DFT results

Q: What does r2SCAN give for a neutral Fe-on-Mn antisite (14-fold site) in YMn8Fe4 (I4/mmm) (26-atom cell)?
A: The density of states within about 0.4 eV of the Fermi level is 0.968 states/eV per atom, the spin polarisation near the Fermi level is -46.96 %, the net spin moment of the cell is 74.16 μB and the largest spin moment on one atom is 3.775 μB.

Q: What does PBEsol give for CaScPt2Al (I-4m2, no. 119)?
A: The density of states within about 0.4 eV of the Fermi level is 0.560 states/eV per atom.

Task: estimate the r2SCAN result for Mn substituting for Cu (site 1 of 3) in Sc2Cu4Ga3Al (P-4m2) (1 in 16).
Answer: density of states within about 0.4 eV of the Fermi level 0.478 states/eV per atom, spin polarisation near the Fermi level 1.71 %, net spin moment of the cell 3.825 μB and largest spin moment on one atom 3.814 μB

Q: What does HSE06 give for Rh2CoAl3 (P4/mmm, no. 123)?
A: The density of states within about 0.4 eV of the Fermi level is 0.195 states/eV per atom, the spin polarisation near the Fermi level is 37.09 % and the largest spin moment on one atom is 1.215 μB.

Task: estimate the HISS result for Zr3Cr8Al (P3m1, no. 156).
Answer: density of states within about 0.4 eV of the Fermi level 0.695 states/eV per atom

Q: What does MVS give for substitutional tin on the antimony site (site 2 of 3) in La2AuSb4 (P-4m2, no. 115) (12.5% Sn-doped) (remark: doubtful)?
A: The density of states within about 0.4 eV of the Fermi level is 0.415 states/eV per atom.

Task: estimate the r2SCAN result for substitutional cadmium on the magnesium site (14-fold site) in Mg8YZn4 (I4/mmm, no. 139) (1-in-32 replacement).
Answer: density of states within about 0.4 eV of the Fermi level 0.320 states/eV per atom

Q: What does LDA give for substitutional gold on the silicon site in beta1-Ni3Si (25% Au-doped)?
A: The density of states within about 0.4 eV of the Fermi level is 1.135 states/eV per atom, the spin polarisation near the Fermi level is -4.53 %, the net spin moment of the cell is 0.593 μB and the largest spin moment on one atom is 0.051 μB.

Q: What does r2SCAN give for Sr2MgIn7 (P-4m2, no. 115)?
A: The density of states within about 0.4 eV of the Fermi level is 0.274 states/eV per atom.

As measured, CsCo2Se2 (I4/mmm) has an ordered moment of 0.52 μB (single crystal, for Co, SQUID-VSM magnetisation).
Q: What does vdW-DF give for CsCo2Se2 (I4/mmm, no. 139)?
A: The density of states within about 0.4 eV of the Fermi level is 0.885 states/eV per atom, the spin polarisation near the Fermi level is -41.61 % and the largest spin moment on one atom is 1.931 μB.

Q: What does r2SCAN+SOC give for Zr substituting for La in LaPdSn (Pnma) (1 in 8)?
A: The density of states within about 0.4 eV of the Fermi level is 0.608 states/eV per atom.

Q: What does PBEsol give for MgLa2Sn8 (Cmmm)?
A: The density of states within about 0.4 eV of the Fermi level is 0.547 states/eV per atom.

Q: What does rVV10 give for a neutral selenium self-interstitial in Hf3Se4Te2 (C2/m, no. 12) (27 atoms per supercell)?
A: The density of states within about 0.4 eV of the Fermi level is 0.146 states/eV per atom.

Q: What does PBEsol give for Cr substituting for Mn in TaMnB4 (P6/mmm) (1 in 8)?
A: The density of states within about 0.4 eV of the Fermi level is 0.284 states/eV per atom, the spin polarisation near the Fermi level is 7.78 %, the net spin moment of the cell is 0.221 μB and the largest spin moment on one atom is 2.073 μB.

Task: estimate the r2SCAN+SOC result for substitutional arsenic on the silicon site in MoNi2Si2 (P4/mbm, no. 127) (1-in-12 replacement).
Answer: density of states within about 0.4 eV of the Fermi level 0.267 states/eV per atom

Task: estimate the PBEsol result for substitutional cadmium on the aluminum site (site 1 of 3) in AgAl5 (P4/mmm, no. 123) (1-in-20 replacement).
Answer: density of states within about 0.4 eV of the Fermi level 0.392 states/eV per atom

Task: estimate the PBEsol result for a neutral Cu vacancy in Ba2Au3Cu (Fmmm) (36-atom cell).
Answer: density of states within about 0.4 eV of the Fermi level 0.390 states/eV per atom

Task: estimate the r2SCAN result for the neutral titanium vacancy (site 2 of 2) in Ta2Ti3C5 (R-3m, no. 166) (40 atoms per supercell).
Answer: density of states within about 0.4 eV of the Fermi level 0.244 states/eV per atom

Q: What does PBEsol give for the neutral manganese vacancy in MnGaAl (P42/mmc, no. 131) (24 atoms per supercell)?
A: The density of states within about 0.4 eV of the Fermi level is 0.606 states/eV per atom, the spin polarisation near the Fermi level is -3.96 %, the net spin moment of the cell is 5.677 μB and the largest spin moment on one atom is 1.735 μB.

Q: What does SOGGA11 give for substitutional tin on the aluminum site in Ag4Zn2Al (Cmmm, no. 65) (1-in-4 replacement)?
A: The density of states within about 0.4 eV of the Fermi level is 0.278 states/eV per atom.

Task: estimate the HSE06 result for substitutional magnesium on the scandium site in ScHf2Pt2 (P4/mbm, no. 127) (1-in-6 replacement).
Answer: density of states within about 0.4 eV of the Fermi level 0.602 states/eV per atom

Task: estimate the HSE06 result for a neutral platinum-on-tin antisite defect in RhPtPdSn (Pmmm, no. 47) (32 atoms per supercell).
Answer: density of states within about 0.4 eV of the Fermi level 0.708 states/eV per atom

Task: estimate the LDA result for CaLa3Se4 (Cmmm).
Answer: density of states within about 0.4 eV of the Fermi level 0.454 states/eV per atom

Q: What does LDA give for the neutral indium vacancy in Sc3In (Pm-3m, no. 221) (32 atoms per supercell)?
A: The density of states within about 0.4 eV of the Fermi level is 1.570 states/eV per atom.